| compound | space group | measured | functional | incompressibility [GPa] |
|---|---|---|---|---|
| V3O7 | Pmmn | - | r²SCAN | 56 |
| Cd<sub>3</sub>Hf<sub>3</sub>Mg<sub>5</sub>O<sub>16</sub>Sn | P1, No. 1 | - | r²SCAN+rVV10 | 147 |
| Ga<sub>2</sub>GeN<sub>4</sub>Zn | I-4, No. 82 | - | r²SCAN | 193 |
| BiRuSe | P2<sub>1</sub>/c, No. 14 | - | r²SCAN | 118 |
| AlAsO<sub>4</sub> | I4<sub>1</sub>md, No. 109 | AlAsO4 (low-quartz type, P3121): bulk modulus 36 GPa (single crystal, single-crystal X-ray diffraction in diamond-anvil cell) | r²SCAN+rVV10 | 239 |
| BCo<sub>3</sub>Ge<sub>3</sub>Ni<sub>2</sub> | P6<sub>3</sub>/mcm, No. 193 | - | r²SCAN | 170 |
| F<sub>6</sub>K<sub>3</sub>Lu | Ia-3, No. 206 | - | r²SCAN | 34 |
| Be2SnGeP4 | I-4 | - | r²SCAN+rVV10 | 86 |
| As<sub>2</sub>MgO<sub>4</sub> | P4<sub>2</sub>/mbc, No. 135 | - | r²SCAN | 63 |
| BLaO<sub>3</sub> | P2<sub>1</sub>3, No. 198 | - | r²SCAN | 112 |
| Ge<sub>2</sub>Ir<sub>2</sub>PbSn<sub>3</sub> | P2<sub>1</sub>, No. 4 | - | r²SCAN | 90 |
| Rh<sub>2</sub>SiY<sub>2</sub> | C2/c, No. 15 | - | r²SCAN | 114 |
| CaGa<sub>2</sub>O<sub>4</sub> | Fd-3m, No. 227 | - | r²SCAN | 165 |
| CoLa<sub>2</sub>LiO<sub>6</sub> | R-3, No. 148 | - | r²SCAN+U | 130 |
| LaN<sub>2</sub>Y | Pna2<sub>1</sub>, No. 33 | - | r²SCAN | 99 |
| CaO<sub>7</sub>Te<sub>2</sub> | Imma, No. 74 | - | r²SCAN | 119 |
| Nb<sub>3</sub>O<sub>9</sub>Pr | Pna2<sub>1</sub>, No. 33 | - | r²SCAN | 175 |
| BaLuGaTaN3 | Cmcm | - | r²SCAN | 97 |
| As<sub>2</sub>CdLi<sub>4</sub>MgTe | P3m1, No. 156 | - | r²SCAN+rVV10 | 41 |
| RuSbSrZr<sub>2</sub> | P4/nmm, No. 129 | - | r²SCAN | 72 |
| Cu<sub>4</sub>N<sub>20</sub>Sc<sub>5</sub>Zr<sub>10</sub> | C2/m, No. 12 | - | r²SCAN | 179 |
| MgO<sub>5</sub>Te<sub>2</sub> | Pbcn, No. 60 | - | r²SCAN+rVV10 | 69 |
| C<sub>8</sub>CuGe<sub>4</sub>Se<sub>8</sub>Ta<sub>16</sub> | P6<sub>3</sub>/mmc, No. 194 | - | r²SCAN | 116 |
| antiperovskite La3AlN | Pm-3m | - | GGA-PBEsol | 72 |
| Er<sub>3</sub>N<sub>3</sub>W | P4/nmm, No. 129 | - | r²SCAN | 198 |
| Dy<sub>3</sub>Si<sub>4</sub>Sr | Pmn2<sub>1</sub>, No. 31 | - | r²SCAN+rVV10 | 83 |
| Cu<sub>2</sub>Nb<sub>3</sub>Tl<sub>2</sub> | P4/nmm, No. 129 | - | r²SCAN | 73 |
| Sc8Hf2N9 | R-3m | - | r²SCAN | 206 |
| Na2Zn2O3 | P43212 | - | r²SCAN | 87 |
| BiCs<sub>5</sub>HfO<sub>3</sub> | Cmc2<sub>1</sub>, No. 36 | - | r²SCAN+rVV10 | 12 |
| Ba<sub>3</sub>Bi<sub>2</sub>O | Cmcm, No. 63 | - | r²SCAN+rVV10 | 33 |
| HLi<sub>2</sub>Nb<sub>3</sub>O<sub>6</sub> | P-6m2, No. 187 | - | r²SCAN | 178 |